When cadmium thiogallate (CdGa2S4) (No. 111) is calculated with DFT (r2SCAN), the volume is 23 Å³ per atom. Experiment gives CdGa2S4 (I-4) a volume of 22.37 Å³/atom (diffraction).
When MgTlF3 (Pm-3m) (at 8 GPa) is calculated with HSE06+BSE, the refractive index at 589 nm with excitons is 2.040.
When aluminium arsenate (AlAsO4) (No. 63) is calculated with DFT (PBEsol), the lowest optical phonon at the zone centre (negative if imaginary) is 160.9 cm⁻¹, the mean lattice thermal conductivity at 300 K is 16.83 W/(m K) and the mean lattice thermal conductivity at 300 K with a single isotope of each element is 16.84 W/(m K).
We ran DFT (PBEsol) on S2Se2Sn5Te (No. 160) and found that its elastic constant C44 is 50.31 GPa, its Poisson's ratio (Hill average) is 0.261, its longitudinal speed of sound in a polycrystal is 4.030 km/s, its transverse speed of sound in a polycrystal is 2.292 km/s and its elastic Debye temperature is 255.8 K.
When BaGe2O6Sr (No. 225) is calculated with HSE12, the computed band gap is 2.2 eV.
We ran DFT (PBEsol) on Ag2Pt3Zn (P4/mmm) and found that its lowest optical phonon at the zone centre (negative if imaginary) is 53.26 cm⁻¹.
We ran DFT (r2SCAN) on Bi2BrLaO4 (No. 123) (+1.6% [100] uniaxial strain, lateral dimensions fixed) and found that its computed smallest direct gap is 2.148 eV.
We ran hybrid DFT (HSE06) on Cu4InMn (No. 216) and found that its net moment is 0.7 μB per atom.
When Al4P3As (I-42m) is calculated with DFT (r2SCAN), the mean electron mass is 0.31 electron masses.
When Al3As3Bi2In2 (No. 44) is calculated with MS2, the density of states within about 0.2 eV of the Fermi level is 0.065 states/eV per atom.
When Ni4Ru (No. 166) is calculated with PBEsol+SOC, the computed band gap is 0.0 eV.
We ran DFT (r2SCAN) on AgAl (No. 63) (constrained to the AgSn lattice) and found that its density of states within about 0.2 eV of the Fermi level is 0.362 states/eV per atom, its mean Fermi velocity is 9.957 10⁵ m/s, its Drude plasma energy (mean over directions) is 7.220 eV and its resistivity times mean free path, ρλ (mean over directions) is 11.13 10⁻¹⁶ Ω m².